Simulation summary

1. tetragonal Tb2Ge2O7: r2SCAN+rVV10 density 6.63 g/cm³, energy above competing phases 24 meV/atom
2. wurtz-stannite Ag2CdGeS4: r2SCAN energy of formation -0.45 eV/atom
3. Pb2InTe2I in Cmcm, (010) surface: r2SCAN surface energy 0.09 J/m2
4. lithium magnesium indium fluoride LiMgInF6 in #150: a learned potential, on slabs that it relaxed and DFT didn't mean surface energy of the equilibrium shape, from slabs that a learned potential relaxed and DFT didn't 0.81 J/m², share of the equilibrium shape on its main form of face, from slabs that a learned potential relaxed and DFT didn't 50 %, flatness of the equilibrium shape, from slabs that a learned potential relaxed and DFT didn't 1.04, elongation of the equilibrium shape, from slabs that a learned potential relaxed and DFT didn't 1, sphericity of the equilibrium shape, from slabs that a learned potential relaxed and DFT didn't 0.93
5. EuAg16Hg7Ge8Te16Se16 in #3: r2SCAN+rVV10 (remark: the magnetic order is undecided) largest atomic moment 6.81 μB, magnetisation 0.04 T, lead of parallel spins over the best other order 0.0 meV per magnetic atom
6. titanium boride Ti2B in #225: r2SCAN shear modulus 62 GPa, Young's modulus 162 GPa
7. ordered Mg0.5Zn0.5Te in #122, H_i: the study of a defect (r2SCAN, against HSE06's band edges) defect's formation energy in mid-gap, under the growth that favours it 1.91 eV
8. TeSe2 in #5: r2SCAN bulk modulus 15 GPa
9. Ta36TlSi17C18 in P-6m2: r2SCAN volume 13.8 Å³/atom
10. TaVHgC in P-3m1: r2SCAN bulk modulus 154 GPa
11. In4GaAs5 in I-4: HSEsol calculated least direct gap 0.57 eV, calculated band gap with spin-orbit coupling 0.44 eV, density 5.67 g/cm³, energy above competing phases 6 meV/atom; vs observed: In0.8Ga0.2As (alloy, zinc blende, F-43m): band gap = 0.51 eV (film, 300 K, photoluminescence), band gap = 0.56 eV (film, 77 K, photoluminescence)
12. Ta2B in I4/mcm: r2SCAN volume 13.6 Å³/atom; vs observed: volume = 13.56 Å³/atom (diffraction)
13. nickel aluminum oxide Ni3Al4O9 in #12: HSE06 calculated band gap 4.76 eV
14. TiTa6WP8 in Cmm2: r2SCAN density 10.49 g/cm³, energy above competing phases 2 meV/atom, cohesive energy 6.46 eV/atom, states at Fermi level 0.05 per eV per atom
15. magnesium cadmium zinc selenide MgCdZn2Se4 in #160: r2SCAN+rVV10 shear modulus 21 GPa, Young's modulus 56 GPa
16. HgZn2Se3 in Cc: HSE06 calculated band gap 1.43 eV
17. Mg9Ge2S8 in #160, (11-23)-oriented surface: r2SCAN (remark: may be polar) surface energy 0.68 J/m2
18. NaPd6Ag intermetallic in #194: r2SCAN density 10.32 g/cm³, energy above competing phases 49 meV/atom, cohesive energy 3.60 eV/atom, states at Fermi level 0.97 per eV per atom
19. rhodium platinum germanide RhPtGe4 in #123: r2SCAN volume 17.5 Å³/atom
20. 3R-AgScO2, (01-12)-oriented surface: r2SCAN ionization energy 5.43 eV
21. Th3Tl5 in Cmcm: r2SCAN+rVV10 net moment 0.00 μB/atom
22. sodium nickel cobalt oxide NaNi2CoO6 in #10: r2SCAN+U+rVV10 volume 10.8 Å³/atom
23. hafnium vanadium oxide Hf2V6O19 in #87: HSE06 calculated least direct gap 2.99 eV, density 3.37 g/cm³, energy above competing phases 69 meV/atom
24. vanadium beryllium silicide V3Be2Si in #63, (130)-oriented surface: r2SCAN work function 4.67 eV